{"formula": "SrV2PdO8", "sg": "P-3", "xc": "GGA-PBEsol", "computed E_g [eV]": 1.88}
{"formula": "orthorhombic lithium tetraselenophosphate", "sg": "#31", "case": "at 3 GPa", "xc": "evGW0@r²SCAN", "computed E_g [eV]": 3.66}
{"formula": "tetragonal Al₂Mg₆Sr", "sg": "#123", "xc": "AM05", "computed E_g [eV]": 0.00}
{"formula": "orthorhombic C₄MoNbTa₂", "sg": "#47", "xc": "HISS", "computed E_g [eV]": 0.00}
{"formula": "cubic CoHfRuSi", "sg": "#216", "xc": "HSE06 hybrid DFT", "computed E_g [eV]": 0.00}
{"formula": "orthorhombic ScSi₂Y", "sg": "#38", "case": "on the lattice of YScGe2", "xc": "HSE06 hybrid DFT", "computed E_g [eV]": 0.00}
{"formula": "monoclinic BrCuGa₂S₃", "sg": "#8", "xc": "HSE06 hybrid DFT", "computed E_g [eV]": 2.21}
{"formula": "orthorhombic AgCuFr₂O₄", "sg": "#38", "case": "+3% uniaxial strain along [100]", "xc": "LDA+SOC", "computed E_g [eV]": 0.87}
{"formula": "rhombohedral CrGeS₂", "sg": "#166", "xc": "HSE12s", "remark": "not the ground state", "computed E_g [eV]": 0.00}
{"formula": "Ti2InN", "sg": "R-3m", "case": "on the lattice of Hf2InN", "xc": "HSE06 hybrid DFT", "computed E_g [eV]": 0.00, "experimental value": "unstrained Ti2InN (Cr2AlC type, P63/mmc): band gap 0 eV (a metal, no gap)"}
{"formula": "monoclinic ordered CdS₀.₂₅Se₀.₂₅Te₀.₅", "sg": "#8", "xc": "r²SCAN+D3(BJ)-ATM", "computed E_g [eV]": 0.57}
{"formula": "monoclinic Ga₂InSe₂", "sg": "#8", "case": "on the lattice of InGa2Te2", "xc": "HSE06 hybrid DFT", "computed E_g [eV]": 0.00}
{"formula": "monoclinic SbScSe₃", "sg": "#11", "case": "-1% uniaxial strain along [100]", "xc": "HSE06+D3(BJ)", "computed E_g [eV]": 1.00}
{"formula": "Zr2PtS4Se2", "sg": "P3m1", "xc": "DD-PBE0", "computed E_g [eV]": 0.80}
{"formula": "orthorhombic Al₃AsP₂", "sg": "#44", "case": "at 1 GPa", "xc": "rSCAN", "computed E_g [eV]": 1.78}
{"formula": "orthorhombic AsRb", "sg": "#63", "xc": "HSE03", "computed E_g [eV]": 0.00}
{"formula": "BaMgAl", "sg": "I4/mmm", "xc": "TM", "computed E_g [eV]": 0.00}
{"formula": "rhombohedral AlInN₇Sc₅", "sg": "#160", "xc": "DFT-LDA", "computed E_g [eV]": 0.43}
{"formula": "orthorhombic AlCaGaZn₂", "sg": "#22", "xc": "HSE12", "computed E_g [eV]": 0.00}
{"formula": "tetragonal CaIr₂Zr₂", "sg": "#139", "case": "-3% biaxial strain in the (001) plane", "xc": "HSE06 hybrid DFT", "computed E_g [eV]": 0.00}
{"formula": "MgAu2ZnSn", "sg": "P3m1", "case": "on the lattice of MgAu2ZnAl", "xc": "vdW-DF3-opt1", "computed E_g [eV]": 0.00}
{"formula": "BaTaNbF6", "sg": "P312", "xc": "HISS+SOC", "computed E_g [eV]": 0.37}
{"formula": "YSc2In3Te6", "sg": "C2/m", "xc": "HSE06 hybrid DFT", "remark": "doubtful: so small a gap may close between the k-points", "computed E_g [eV]": 0.10}
{"formula": "zircon-type yttrium arsenate", "sg": "#141", "xc": "GLLB-SC", "computed E_g [eV]": 7.11}
{"formula": "chalcopyrite zinc tin nitride", "case": "+1% uniaxial strain along [001]", "xc": "HSE06 hybrid DFT", "computed E_g [eV]": 1.15}
{"formula": "monoclinic AgKO₂", "sg": "#15", "case": "+1.5% biaxial strain in the (001) plane", "xc": "DD-r²SCANH", "computed E_g [eV]": 4.03}
{"formula": "cubic HgRb₂Te", "sg": "#225", "xc": "DSH", "computed E_g [eV]": 2.92}
{"formula": "orthorhombic ordered Nb₀.₅Ta₀.₅WSi", "sg": "#42", "xc": "HSE12s", "computed E_g [eV]": 0.00}
{"formula": "orthorhombic AuIrMoV", "sg": "#47", "xc": "HSE06 hybrid DFT", "computed E_g [eV]": 0.00}
{"formula": "MgBiSbF12", "sg": "P1", "xc": "rVV10", "computed E_g [eV]": 2.40}
{"formula": "trigonal S₆SnTiZr", "sg": "#156", "case": "+1% uniaxial strain along [11-20]", "xc": "r²SCAN+rVV10", "computed E_g [eV]": 0.68}
{"formula": "rhombohedral LAO", "sg": "#167", "xc": "HSE06 hybrid DFT", "computed E_g [eV]": 5.31, "experimental value": "band gap 5.6 eV (single crystal, optical measurement)"}